Calculated properties

With r²SCAN, we obtain for chalcopyrite silver aluminium diselenide a ΔH_f of -0.74 eV atom⁻¹.

With r2SCAN+U, we obtain for orthorhombic La2CoO4 a ΔH_f of -3.03 eV atom⁻¹.

Calculations on ScFeSi (Pnma) with r²SCAN yield a ΔH_f of -0.61 eV atom⁻¹.

With r2SCAN+rVV10, we obtain for Sc2Ti2O7 (Fd-3m) a ΔH_f of -3.55 eV atom⁻¹.

With r²SCAN, we obtain for Y10Ge3Bi3 (P-62m) a ΔH_f of -0.86 eV atom⁻¹.

With HSE06, we obtain for Mg4HgS5 (R3m) a ΔH_f of -1.30 eV atom⁻¹.

Calculations on CaMn2Bi2 (P-3m1) with r²SCAN yield a ΔH_f of -0.42 eV atom⁻¹.

Calculations on BaMnP2O7 (P-1) with r2SCAN+U yield a ΔH_f of -2.80 eV atom⁻¹.

Calculations on Ca3N (P-3m1) with PBEsol yield a ΔH_f of -0.60 eV atom⁻¹.

Calculations on CsNi4Sb2 (R-3m) with r²SCAN yield a ΔH_f of -0.23 eV atom⁻¹.

With r2SCAN0, we obtain for magnesium orthogermanate (Mg2GeO4) (Cmc2_1) a ΔH_f of -2.49 eV atom⁻¹.

With r²SCAN, we obtain for V3Cr2B6 (Cmmm) a ΔH_f of -0.70 eV atom⁻¹.

With r2SCAN+rVV10, we obtain for Ag2MgSiTe4 (I-42m) a ΔH_f of -0.29 eV atom⁻¹.

In experiments on LaSb (Fm-3m), the formation enthalpy is -261.1 kJ/mol (300 K, direct-reaction isoperibol calorimetry). Calculations on B1 lanthanum monoantimonide with r2SCAN+rVV10 yield a ΔH_f of -1.52 eV atom⁻¹.

Experiment gives KAs (P212121) a formation enthalpy of -0.5332 eV/atom (298 K). With HSE06, we obtain for KAs (P2_12_12_1) a ΔH_f of -0.50 eV atom⁻¹.

Calculations on Cu3Nb2O8 (P-1) with HSE06 yield a ΔH_f of -1.81 eV atom⁻¹.